Computed values

HSEsol run on LiScF4 (R-3m), +1.5% shear strain between [0001] and [1-100] finished: calculated band gap = 8.3 eV
PBE run on HfTiGeSi3 (C2), -1.6% biaxial strain in the (010) plane finished: calculated band gap = 0.0 eV
GW (G0W0 from PBE) run on WS2 (#194) finished: calculated band gap = 1.3 eV [observed: band gap 1.32 eV (indirect, bulk)]
GW (G0W0 from PBEsol) run on cubic BaTiO3 (Pm-3m), -2.4% biaxial strain in the (001) plane, other dimensions held finished: calculated band gap = 3.3 eV [observed: unstrained BaTiO3 (Pm-3m): band gap 3.41 eV (thermal gap from high-temperature equilibrium conductivity (above 600 C), conductivity minimum vs PO2)]
PBEsol run on In4NPAs2 (#111) finished: calculated band gap = 0.0 eV
optB88-vdW run on ordered ZnSn0.5Ge0.5O3 (#146), -1% biaxial strain parallel to (0001) finished: calculated band gap = 1.8 eV
GW (G0W0 from PBE) run on ordered Sn0.25Ge0.75S0.25Se0.75 (#6), uniaxial strain ∥ [010]: +1.2% finished: calculated band gap = 1.0 eV
WC run on Ag3AuS2 (#72) (remark: doubtful: the gap is so narrow that the bands may be crossed or inverted) finished: calculated band gap = 0.1 eV
GW (G0W0 from PBE) run on fluorite-type SrF2, -2.25% biaxial strain parallel to (001) finished: calculated band gap = 10.3 eV
r²SCAN+D3(BJ) run on ordered GaP0.5As0.5 (#156) finished: calculated band gap = 1.3 eV [observed: GaP0.5As0.5 (alloy, F-43m): band gap 2.05 eV]
AM05 run on ordered Hg0.75Zn0.25Te (#115), +2.4% biaxial strain parallel to (001) finished: calculated band gap = 0.0 eV
GW (G0W0 from PBE) run on MgSiN2 (#156) finished: calculated band gap = 2.8 eV [observed: MgSiN2 (Pna21): band gap 5.6 eV (X-ray emission and absorption)]
LDA run on ordered Nb4NiSn0.5Si0.5 (#89), +2.25% biaxial strain parallel to (110) finished: calculated band gap = 0.0 eV
PBE run on open-framework Si (Si24) (#63) finished: calculated band gap = 0.5 eV [observed: band gap 1.29 eV (powder, optical absorption edge)]
HSE06@PBE run on Cd2SeTe (P-4m2) finished: calculated band gap = 1.2 eV
HSE06 run on Sr2ZrSnO6 (#87), at p = 2.5 GPa finished: calculated band gap = 6.0 eV
PBEsol run on LiPSe2 (#9), +2.4% biaxial strain parallel to (100) finished: calculated band gap = 0.7 eV
HSE06@PBE run on CaZnO2 (#156) finished: calculated band gap = 3.2 eV
HSE06 run on H2CdSiO4 (#6) finished: calculated band gap = 4.1 eV
PBEsol run on HfMo2N3 (P63/mmc), +1% biaxial strain in the (11-20) plane finished: calculated band gap = 0.0 eV
PW91 run on VSi (#225) finished: calculated band gap = 0.0 eV
AM05 run on HgZn2SeTe2 (P3m1) (remark: doubtful: the gap is so narrow that the bands may be crossed or inverted) finished: calculated band gap = 0.0 eV
HSE06@PBE run on MgC2 (I4/mmm) finished: calculated band gap = 2.9 eV
HSE03 run on GaAl2Sb3 (#156) finished: calculated band gap = 1.1 eV
HSE06 run on hexagonal LaCl3, -0.8% biaxial strain parallel to (0001) finished: calculated band gap = 5.7 eV [observed: unstrained LaCl3 (P63/m): band gap 7.0 eV]
RPBE run on SnTe, 2D form, uniaxial ΔL/L0 = -0.75% along the in-plane direction orthogonal to a shortest lattice vector (remark: doubtful: the k-points may have missed a band edge, or a crossing of bands) finished: calculated band gap = 0.6 eV
r2SCAN run on Ba2Zr2Ti3O12 (#148) finished: calculated band gap = 3.4 eV
PBE0@PBE run on InP3O9 (#9), +1.6% biaxial strain parallel to (001) finished: calculated band gap = 6.9 eV [observed: unstrained InP3O9 (phase not stated): band gap 5.6 eV]
PBE run on ordered Hg0.375Zn0.625S (#156), (0001) in-plane biaxial strain of +3%, no out-of-plane cell relaxation finished: calculated band gap = 0.5 eV
MS2 run on MgSnN2 (#187) finished: calculated band gap = 0.0 eV [observed: MgSnN2 (alloy, Fm-3m): band gap 2.3 eV]
PBE0@PBE run on Al2SiO5 (#63) finished: calculated band gap = 8.4 eV [observed: Al2SiO5 (Pnma): band gap 9.1 eV (single crystal, XPS valence edge plus core-level electron energy loss onset)]
PBE0@PBE run on PbCl2 (#64), at the lattice parameters of PbBr2 finished: calculated band gap = 4.7 eV [observed: PbCl2 (Pnma): band gap 4.86 eV (probably a direct gap, at an unstated temperature, from optical spectra, on microcrystals embedded in NaCl)]